Simulation summary

## GeRuO4 [P21212]
DFT (r2SCAN) results
volume per atom: 10 A^3/atom

## iron vanadium oxide (FeVO3) [Pna21]
DFT (r2SCAN) results
incompressibility: 169 GPa

## Zn3O2Se [P21]
r2SCAN+rVV10 results
calculated VBM–CBM gap: 0.7 eV

## strontium gold aluminum arsenide (SrAu5Al2As) [P21/m]
DFT (r2SCAN) results
volume per atom: 20 A^3/atom

## tantalum iron silicide (TaFeSi) [Pnma], no spin
DFT (r2SCAN) results
incompressibility: 251 GPa

## CrZrSe3F [P-3m1]
r2SCAN+rVV10 results
ΔE_f: -1.7 eV atom⁻¹

## LiC3F18P [R3]
r2SCAN+rVV10 results
magnetization M: 0.0 μB/atom

## Mo5O14Cl2 [P21]
hybrid DFT (HSE06) results
calculated smallest direct gap: 2.94 eV

## titanium gallium oxide (Ti5Ga3O) [P63/mcm]
DFT (r2SCAN) results
rigidity modulus: 96 GPa
Young's modulus E: 236 GPa

## cesium ruthenium oxide (Cs3RuO2) [P42/mnm]
DFT (r2SCAN) results
ΔE_f: -0.9 eV atom⁻¹

## Cs-Sr-Pt-Bi compound Cs3SrPtBi [Pmn21]
r2SCAN+rVV10 results
incompressibility: 18 GPa

## barium iridium oxide (Ba3IrO6) [R-3]
DFT (r2SCAN) results
ΔE_f: -2.2 eV atom⁻¹

## cobalt manganese fluoride (CoMnF6) [P2/c]
a test of r2SCAN+U's magnetic order (no splitting calculated) results
average altermagnetic splitting ⟨ΔE⟩ from HSE06: 0.000 eV

## barium calcium iridium oxide (Ba2CaIrO6) [Fm-3m]
DFT (r2SCAN) results
volume per atom: 15 A^3/atom
observed: volume = 14.63 Å³/atom (298 K, diffraction)

## lanthanum platinum germanide (La2PtGe2) [P4/mbm]
DFT (r2SCAN) results
volume per atom: 23 A^3/atom

## gold ruthenium fluoride (AuRuF7) [P21]
r2SCAN+rVV10 results
largest local moment: 1.53 Bohr magnetons
volume magnetization μ_0M: 0.00 T
magnetic energy difference ΔE = E_other − E_FM (lowest-energy other order): -25 meV per magnetic atom